According to DFT (r2SCAN), SnGeSiS$_{6}$ (Cc) (ε$_{biax}$ = -1% in the (001) plane) has a cell parameter a of 12.76 Å, a unit cell dimension b of 12.77 Å, a unit-cell edge length c of 5.939 Å, a volumetric mass density of 3.129 g/cm^3, an average nearest-neighbor distance of 2.194 Å and a min. Sn–1NN distance of 2.398 Å. At the DFT (PBEsol) level, InAlO$_{3}$ (R3m) (ε$_{biax}$ = -2% in the (11$\bar{2}$0) plane) shows an elastic strain energy of 8.666 meV atom⁻¹ and a mean biaxial stress (tension positive) of -6.053 GPa. According to DFT (PBE), a two-dimensional structure of GaBCO has a CBM effective mass of 0.49 m₀. At the DFT (PBEsol) level, Ba$_{2}$BiTaO$_{6}$ (R$\bar{3}$) (remark: doubtful) shows a min. Ba–1NN distance of 2.713 Å. At the LAK level, BaZnSbF (P4/nmm) shows a cell volume per atom of 25.2 Å³/atom. In the lab, it shows a volume of 24.08 Å³/atom (293 K, diffraction). According to DFT (r2SCAN), FeAs (P6$_{3}$/mmc) (in the FeSb lattice) has a net magnetization of 1.50 μ_B/atom. At the DFT (PBEsol) level, ordered Ta$_{0.5}$Nb$_{0.5}$Co$_{2}$ (P$\bar{6}$m2) (+2.4% biaxial strain in (0001), no Poisson relaxation) (remark: doubtful) shows a min. Ta–1NN distance of 2.748 Å. At the PBE+D3(BJ) level, HfSn$_{3}$S$_{7}$Se (P3m1) (P = 3 GPa) shows a cell volume per atom of 21.1 Å³/atom. According to r²SCAN+rVV10, TaSi4C3Ge2 (R3m) has an electronic density of states near the Fermi level (within about 0.2 eV) of 0.323 states/eV per atom. According to DFT (PBEsol), ordered In$_{0.5}$Ga$_{0.5}$Sb (P3m1) (ε$_{biax}$ = -1% in the (0001) plane) has a cell volume per atom of 30.9 Å³/atom. According to PET-OMat-S (machine-learned potential), ordered Hf$_{0.5}$Zr$_{0.5}$SiO$_{4}$ (I$\bar{4}$m2) (ε$_{biax}$ = +0.5% in the (110) plane) has a cell volume per atom of 11.1 Å³/atom. According to DFT (PBEsol), rock-salt SnTe (Fm$\bar{3}$m) has a volumetric mass density of 6.612 g/cm^3, an average nearest-neighbor distance of 3.139 Å, a cell parameter a of 6.278 Å and a ⟨d$_{NN}$⟩ (Sn site, 6-fold coordination) of 3.139 Å. Experiment gives SnTe (Fm-3m) a density of 6.15 g/cm³ (solid at the melting point) and a = 6.313 Å (300 K). According to optB88-vdW, LiLu$_{4}$GaS$_{8}$ (F$\bar{4}$3m) (remark: doubtful: the gap is so narrow that the bands may be inverted) has a CBM effective mass of 0.21 m₀. At the DFT (PBEsol) level, Pb$_{2}$ZrSnO$_{6}$ (P4mm) shows an E$_{f}$ of -2.03 eV/atom. According to HSE03, a two-dimensional structure of ZrSSe (in the SnSSe lattice) has an ionization potential of 6.40 eV. According to DFT (r2SCAN), cubic perovskite CsGeI$_{3}$ (remark: doubtful) has an energy difference ΔE with respect to the P4/mbm phase of 9.37 meV atom⁻¹. According to SevenNet-0 (machine-learned potential), ordered Ta$_{0.5}$Nb$_{0.5}$Mn$_{2}$ (F$\bar{4}$3m) has a cell volume per atom of 13.3 Å³/atom. According to PET-OMAD-S (machine-learned potential), δ1-MoN has a lowest ω$_{opt}$(Γ) (< 0 if imaginary) of 483.5 cm-1. At the rev-vdW-DF2 level, FeVN2Cl2 (P-6m2) (-1% uniaxial strain along [1-100]) shows a mean transverse normal strain of 0.288 %. At the MACE-MPA-0 (machine-learned potential) level, ZrSnSe4 (Imma) shows a cell volume per atom of 28.2 Å³/atom. According to DFT (PBEsol), PtNiGe (I$\bar{4}$m2) has an E$_{f}$ of -0.31 eV/atom. At the rSCAN level, ordered Ga$_{0.5}$Al$_{0.5}$P (P$\bar{4}$m2) (ε$_{biax}$ = +1.5% in the (001) plane) shows a cell volume per atom of 20.8 Å³/atom. According to WC, hcp Cu (P63/mmc) has an electronic density of states near the Fermi level (within about 0.2 eV) of 0.334 states/eV per atom and an average band velocity magnitude at E$_{F}$ of 9.946 10⁵ m/s. According to DFT (PBEsol), Sr2SnRuO6 (I4/m, no. 87) has a cell volume per atom of 12.6 Å³/atom.